MoP2 in P6/mmm by rSCAN -> D(E) averaged from about 0.2 eV below to about 0.2 eV above E_F 0.565 states/eV per atom, average electron speed at the Fermi level 5.832 10⁵ m/s
Al3P2N in P3m1, no. 156 by PET-OMat-S (machine-learned potential) (remark: without LO-TO splitting) -> top zone-centre optical mode 656 1/cm
YKO2 in R-3m, no. 166, at the lattice parameters of KLaO2 by GGA-PBEsol -> theoretical E_g 3.2 eV
ZnMgO2 in R-3m, no. 166, uniaxial strain ε = -0.8% along [1-100] by GGA-PBEsol (remark: without LO-TO splitting) -> top zone-centre optical mode 537 1/cm
AlY2ScN4 in Cmmm, no. 65, at the lattice parameters of ScIn2AlN4 by DFT-LDA (remark: without LO-TO splitting) -> top zone-centre optical mode 782 1/cm
GaAlCu2Se4 in I-4, no. 82 by GGA-PBEsol -> volume 21 Å³/atom
AlYScN3 in P3m1, no. 156 by GGA-PBEsol -> density 5.000 g/cc, nearest-neighbor distance averaged over all atoms 2.209 Å, unit cell dimension a 3.178 Å, c-axis length 7.701 Å, average distance from the Y site to its 6 nearest neighbors 2.341 Å
PtRuHfSi2 in I-4m2, no. 119 by GGA-PBEsol -> volume 15 Å³/atom
Zn2SSe in P3m1, no. 156, +1.6% biaxial strain parallel to (0001), zero out-of-plane strain by HSE06@PBE -> theoretical E_g 2.5 eV
rhombohedral GeSe in R3m, no. 160 by GGA-PBEsol -> compression modulus 49 GPa; vs experiment: GeSe (Pnma): bulk modulus = 37.9 GPa
hexagonal NbB2, +2% biaxial strain parallel to (11-20), zero out-of-plane strain by GGA-PBE -> D(E) averaged from about 0.2 eV below to about 0.2 eV above E_F 0.381 states/eV per atom, average electron speed at the Fermi level 7.496 10⁵ m/s, intraband plasma frequency ω_p (isotropic average) 8.031 eV, direction-averaged ρλ 6.278 10⁻¹⁶ Ω m², strain energy per atom 15.19 meV per atom, avg. in-plane stress (+ = tension) 12.61 GPa
NaInSe2 in I4/mcm by PET-OMAD-S (machine-learned potential) -> lowest q = 0 optical phonon frequency ν_opt (minus sign if imaginary) 53.52 1/cm